Compound; Space group; Case; experiment; Theory; Remark; Result
Ag3BiO4; P-43n; -; -; r2SCAN+D4; -; density of states within about 0.4 eV of the Fermi level 0.443 states/eV per atom
Ir5Sn7; I4mm; -; -; DFT-HSE06; -; density of states within about 0.4 eV of the Fermi level 0.291 states/eV per atom
Li4Sr4Bi3Sb; I4mm; -; -; DFT-r2SCAN; -; volume 29 Å³ per atom
Ba2AgCu(010); P2_1/m; slab thickness = 9.3 Å; -; DFT-HSE06; doubtful: it includes the strain energy of another functional's geometry; surface energy 0.4 J/m²
CaFAt; P4/nmm; sheet, 2 layers; -; HSE06+D3; -; "mean distance to the nearest neighbour 2.707 Å; height between the outermost atoms 15.71 Å; mean spacing of the layers 9.647 Å"
V3Ru5; Pbam; hafnium-for-vanadium substitution (8-fold site), site fraction 1/12; -; DFT-PBEsol; -; substitution energy 0.4 eV
KLi2As; Pmmn; zinc-for-lithium substitution, site fraction 1/32; -; DFT-r2SCAN; -; substitution energy 1.5 eV
Ba3Sc2Sb4; C2/m; neutral antimony vacancy defect (3-fold site), 36-atom simulation cell, with respect to the elemental phases; -; MS0; doubtful: it includes the strain energy of another functional's geometry; formation energy 3.3 eV
TiIrO4; -; (110)-oriented slab, approximately 9 Å in thickness, {100}-oriented with respect to the parent tetragonal axes; -; DFT-HSE06; doubtful; theoretical smallest direct gap 0.385 eV
TiFeSi; Pnma; neutral silicon vacancy defect, 24-atom supercell; -; r2SCAN+rVV10; -; density of states within about 0.4 eV of the Fermi level 0.651 states/eV per atom
Fe2B; I4/mcm; iridium-for-iron substitution, site fraction 1/16; -; PBEsol+DMFT; -; "largest lasting moment of a d shell in the paramagnet 1.013 μB; largest instantaneous moment of a d shell 1.991 μB"
LaNiGeN; P4/nmm; neutral nickel-on-germanium antisite, 32-atom simulation cell, with respect to the elemental phases; -; DFT-r2SCAN; -; formation energy 1.6 eV
Ti2As; P31m; -; -; r2SCAN+D3(BJ)+SOC; -; density of states within about 0.4 eV of the Fermi level 0.939 states/eV per atom
Pt2CuGa; P4/mmm; -; -; HISS; -; density of states within about 0.4 eV of the Fermi level 0.188 states/eV per atom
Ti4AlSb; C2/m; (110) surface, 13.6 Å film; -; DFT-r2SCAN; -; "mean distance to the nearest neighbour 2.751 Å; distance between the film's outermost nuclei 12.18 Å; shortest distance between two atoms 2.647 Å"
Hf4NbN4; I4/m; neutral nitrogen self-interstitial, 36-atom simulation cell, with respect to the elemental phases; -; DFT-r2SCAN; doubtful; formation energy -2.6 eV
Cs2Na3LiAs2; Pm; Mg substituting for Na (next to 3 As, 1 Li and 2 Na), 1 in 12; -; DFT-r2SCAN; -; substitution energy 0.5 eV
4H-SiC; -; nickel-for-silicon substitution (site 2 of 2), site fraction 1/16; undoped SiC (4H, P63mc): band gap = 3.2 eV (298 K); DFT (LDA); doubtful: the moment doesn't fit the electron count, so bands are partly filled on this k-mesh; "theoretical widest gap near the Fermi level 0.729 eV; theoretical gap between filled and empty levels 0.000 eV"
AlBN2(010); Pc; slab thickness = 5.6 Å; -; r2SCAN+rVV10; doubtful: it includes the strain energy of another functional's geometry; surface energy 2.6 J/m²
InAl2NAs2; Cm; (010) surface, 7.5 Å film; -; DFT-HSE06; -; theoretical band gap 1.8 eV
Sr2Pt4Zn3In; P-4m2; neutral indium-on-strontium antisite, 30-atom simulation cell, with respect to the elemental phases; -; DFT-r2SCAN; -; formation energy 2.3 eV
C3NH5Br; P-1; sheet, 1 layer; -; HLE17; -; hole mass (harmonic mean over directions) 4.305 m_e
Nb2Rh; I4/mcm; -; -; HISS; -; density of states within about 0.2 eV of the Fermi level 0.635 states/eV per atom
CeOsSi3; I4mm; -; -; r2SCAN+rVV10; -; density of states within about 0.2 eV of the Fermi level 0.659 states/eV per atom
SnPtGe; F-43m; neutral Ge-on-Sn antisite, 24-atom cell, from the pure elements; -; PET-OMat-S (machine-learned potential); -; formation energy 0.2 eV
AuCu2SiS4; I-42m; -; -; DFT-PBEsol; -; "density of states within about 0.2 eV of the Fermi level 0.650 states/eV per atom; shear modulus (Hill average) 27.52 GPa; Young's modulus (Hill average) 75.16 GPa; elastic constant C11 117.4 GPa; elastic constant C12 90.39 GPa; elastic constant C13 78.79 GPa"
ScCu2Al3; P6/mmm; -; -; DFT-r2SCAN; -; "lattice constant a 5.202 Å; lattice constant c 3.988 Å"
SnI2O6F2; P2_1; -; band gap = 4.08 eV; HSE06+D3; -; theoretical smallest direct gap 5.124 eV
K2SrCd2O4(010); C2/m; slab thickness = 5.6 Å; -; DFT-HSE06; -; theoretical band gap 2.7 eV
TaW2S4Se2; Cm; neutral selenium vacancy defect (next to 1 Ta and 2 W), 27-atom simulation cell, with respect to the elemental phases; -; BEEF-vdW; doubtful: it includes the strain energy of another functional's geometry; formation energy 2.5 eV
LiAg5Sc2Bi4; C2/m; -; -; DFT-PBEsol; -; volume 22 Å³ per atom
Ga2Al3P5; C2; (100) surface, 8.6 Å film; -; DFT-r2SCAN; -; surface energy 1.7 J/m²